Simulation summary

| compound | symmetry | case | expt. | method | result |
|---|---|---|---|---|---|
| rock-salt HgSe | Fm-3m | - | HgSe (F-43m): shear modulus = 14.8 GPa (isotropic average of measured elastic constants) | DFT (LDA) | DOS near EF (about ±0.2 eV) 0.482 states/eV per atom; average electron speed at the Fermi level 7.217 10⁵ m/s; Voigt–Reuss–Hill shear modulus 25.24 GPa; Young's modulus E in the Hill approximation 68.60 GPa; C11 123.6 GPa; C12 59.74 GPa |
| GaAlSb2 | R3m | -3% uniaxial strain parallel to [11-20] | - | DFT-PBE | electron effective mass m* 0.05 m_e |
| PdAu | R-3m | - | - | DFT-PBE | atomic volume 16.7 Å^3/atom |
| WMo3O12 | Pm | - | - | vdW-DF | calculated VBM–CBM gap 1.45 eV |